Computed values

With hybrid DFT (HSE06), we obtain for beta-Rb2C2O4 (remark: without LO-TO splitting) a highest optical phonon frequency at Γ of 1695 cm-1.
Calculations on Pb2GeS4 (P21) with r2SCAN+rVV10 yield a lowest optical phonon frequency at Γ of 33 cm-1 and a highest optical phonon frequency for q → 0 including the nonanalytic term of 417 cm-1.
Calculations on α-HC(NH2)2SnI3 (Amm2) with hybrid DFT (HSE06) yield a calculated lowest direct bandgap of 1.24 eV.
With DFT (r2SCAN), we obtain for GaCu2Li (Fm-3m) a volume per atom of 12.3 Å^3/atom.
With hybrid DFT (HSE06), we obtain for BiHfRb3S2 (Imm2) a calculated VBM–CBM gap of 2.38 eV.
Calculations on GaY3Br3 (Pm-3m) with r2SCAN+rVV10 yield a magnetization M of 0.00 μB per atom.
Calculations on NaTl-type ZnLi with DFT (r2SCAN) yield a volume per atom of 14.2 Å^3/atom. When ZnLi (Fd-3m) is measured, the volume is 15.14 Å³/atom (diffraction).
With at 0 K, r2SCAN, we obtain for PbRbF3 (R3c) a largest component of the clamped Pockels tensor of 9.79 pm/V, a n³r^S in the optimum orientation of 42.0 pm/V and a maximum ratio of clamped n³r to the dielectric constant in the field direction of 3.54 pm/V.
Calculations on Bi2TlCsS4 (P2/m) with hybrid DFT (HSE06) yield a calculated lowest direct bandgap of 1.58 eV and a calculated band gap including spin-orbit coupling of 0.96 eV.
Calculations on Rh3Lu2Ge (R-3m) with PBEsol with the coupling to phonons yield an electronic heat capacity coefficient γ_el of 14.13 mJ/(mol K²).
With hybrid DFT (HSE06), we obtain for PbLi2O3 (C2/c) a magnetization M of 0.00 μB per atom.
Calculations on CaGdFeH6 (F-43m) with DFT (r2SCAN) yield a ρ of 5.08 g/cc, an energy relative to competing phases of 57 meV/atom, an energy of cohesion of 3.30 eV atom⁻¹ and a density of states at the Fermi energy of 0.29 per eV per atom.
With hybrid DFT (HSE06), we obtain for SnMg2O4 (P4122) a heat of formation of -2.34 eV atom⁻¹.
Calculations on K2TeCl4 (P4/mmm) with DFT (PBE) yield a magnetization M of 0.00 μB per atom.
Calculations on HfGeTe4 (Pmn21) with DFT (r2SCAN) yield a magnetization M of 0.00 μB per atom.
With DFT (r2SCAN), we obtain for ZnCuBa2 (R3m) a calculated VBM–CBM gap of 0.00 eV.
With r2SCAN+rVV10, we obtain for RbAu2 (P6/mmm) a width of the transparency window above the lowest plasmon of 0.15 eV, a spectral width of the hyperbolic region of 0.76 eV, a chroma C* of 3, a lightness in CIE L*a*b* colour space of 61, a CIE a* of 2 and a b* of -2.
Calculations on B2O3 (P32) with DFT (r2SCAN) (remark: without LO-TO splitting) yield a highest optical phonon frequency at Γ of 1274 cm-1.
With r2SCAN+rVV10, we obtain for TaPdPt2 (Pmmn) (element: Ta) a principal EFG component V_zz at Ta of 11.40 10²¹ V/m², a Ta quadrupolar asymmetry parameter η_Q of 0.18, a ¹⁸¹Ta quadrupole coupling constant of 873.63 MHz and a max. ν_NQR(¹⁸¹Ta) of 186.62 MHz.
With DFT (r2SCAN), we obtain for MgSrF4 (Cmc21) a static k value of 10.2.
With an independent-particle absorption spectrum (r2SCAN, shifted to HSE06's gap), we obtain for antifluorite Li2S (gap: HSE06, wavelength: 589, thickness: 500) a calculated absorption onset relative to the band gap of 1.02 eV, a spread in the absorption edge across light polarizations of 0.00 eV, an optical absorption coefficient α at 589 nm of 0.00 per μm, a theoretical maximum solar cell efficiency for a film 500 nm thick of 0.0 %, a refractive index n (λ = 589 nm) of 1.99 and a birefringence at a wavelength of 589 nm of 0.000.
With a learned potential, harmonic, on a structure that the potential relaxed and DFT didn't, we obtain for SnRe3As4P2 (I4/mmm) (element: Sn) a lowest zone-center optical phonon frequency (MLIP, imaginary shown as negative) of 87 cm-1, a ML-potential frequency of the top Gamma-point phonon excluding the LO shift of 371 cm-1, a lowest phonon frequency at cell-doubling wavevectors from a machine-learning potential (negative if imaginary) of 69 cm-1, a largest imaginary phonon frequency from a machine-learning potential (given as negative, 0 if none) of 0 cm-1, a maximum phonon frequency (machine-learning potential) of 371 cm-1 and a MLIP-predicted mean phonon wavenumber of 211 cm-1.
Calculations on GeNF (Pca21) with r2SCAN+D4 yield a heat of formation of -1.23 eV atom⁻¹.
Calculations on Cd2Ta(BO3)3 (C2/c) (gap: G0W0) with the Bethe-Salpeter equation (on r2SCAN's bands, from G0W0's gap) yield a calculated first bright exciton energy (based on the G0W0 gap) of 4.69 eV.